Computed values

PET-OMAD-S (machine-learned potential) run on cubic SrF₂, at 3 GPa finished: VRH shear modulus G = 36.88 GPa, Hill-averaged Young's modulus = 96.31 GPa, elastic constant C11 = 136.5 GPa, elastic constant C12 = 55.61 GPa, elastic constant C44 = 34.68 GPa, polycrystalline Poisson's ratio ν (Hill average) = 0.306; vs expt.: SrF2 (Fm-3m) at ambient pressure: Young's modulus = 89 GPa, C11 = 124 GPa; SrF2 (cubic, Fm-3m) at ambient pressure: shear modulus = 35 GPa (293 K, polycrystal average from single-crystal data); SrF2 (fluorite, Fm-3m) at ambient pressure: C12 = 43.05 GPa (single crystal, 300 K, ultrasonic), C44 = 31.28 GPa (single crystal, 300 K, ultrasonic), Poisson's ratio = 0.289 (300 K, Hill average of single-crystal constants, ultrasonic pulse)
DFT-LDA run on galena (PbS), started as Pmmn finished: VRH shear modulus G = 35.57 GPa, Hill-averaged Young's modulus = 90.73 GPa, ΔE relative to the B1 phase = -1.08 meV per atom, polycrystalline Poisson's ratio ν (Hill average) = 0.275, longitudinal sound speed in the polycrystalline material = 3.804 km s⁻¹, transverse elastic wave velocity in the polycrystal = 2.119 km s⁻¹; vs expt.: shear modulus = 31.9 GPa (galena, single crystal, 298 K), Young's modulus = 71.5 GPa (galena), Poisson's ratio = 0.276 (isotropic average of measured elastic constants), longitudinal speed of sound = 3450 m/s, or 3.45 km/s (300 K, ultrasonic pulse-echo), transverse speed of sound = 1910 m/s (NaCl type)
PET-OMAD-S (machine-learned potential) run on ordered In₀.₂₅Ga₀.₅Al₀.₂₅As (P-42m, No. 111) finished: VRH shear modulus G = 32.28 GPa, Hill-averaged Young's modulus = 82.24 GPa, elastic constant C11 = 88.06 GPa, elastic constant C12 = 45.87 GPa, elastic constant C13 = 46.95 GPa, elastic constant C33 = 90.32 GPa
DFT (PBEsol) run on ordered In₀.₅Ga₀.₅N (R3m, No. 160), -1.5% uniaxial strain along [0001] finished: VRH shear modulus G = 69.07 GPa, Hill-averaged Young's modulus = 181.3 GPa, elastic constant C11 = 266.6 GPa, elastic constant C12 = 105.5 GPa, elastic constant C13 = 98.20 GPa
DFT (PBEsol) run on greenockite (CdS) finished: VRH shear modulus G = 17.20 GPa, Hill-averaged Young's modulus = 47.19 GPa, total energy per atom referenced to the zinc-blende (B3) structure = -1.60 meV per atom, polycrystalline Poisson's ratio ν (Hill average) = 0.371, longitudinal sound speed in the polycrystalline material = 4.172 km s⁻¹; vs expt.: shear modulus = 15 GPa (hexagonal, 293 K, polycrystal average from single-crystal data), Young's modulus = 42 GPa, Poisson's ratio = 0.364 (isotropic average of measured elastic constants), longitudinal speed of sound = 4.47 km/s
PET-OMAD-S (machine-learned potential) run on SrHCl (P4/nmm, No. 129) finished: VRH shear modulus G = 24.52 GPa, Hill-averaged Young's modulus = 61.55 GPa, elastic constant C11 = 77.18 GPa, elastic constant C12 = 21.72 GPa, elastic constant C13 = 31.20 GPa, elastic constant C33 = 56.10 GPa
PET-OMAD-S (machine-learned potential) run on L21 ScPd₂Ga finished: VRH shear modulus G = 27.18 GPa, Hill-averaged Young's modulus = 76.38 GPa, elastic constant C11 = 150.3 GPa, elastic constant C12 = 126.2 GPa, elastic constant C44 = 46.42 GPa, polycrystalline Poisson's ratio ν (Hill average) = 0.405
PET-OMAD-S (machine-learned potential) run on ordered In₀.₇₅Ga₀.₂₅P (P-4m2, No. 115) finished: VRH shear modulus G = 33.20 GPa, Hill-averaged Young's modulus = 85.77 GPa, elastic constant C11 = 119.0 GPa, elastic constant C12 = 32.07 GPa, elastic constant C13 = 54.43 GPa, elastic constant C33 = 97.51 GPa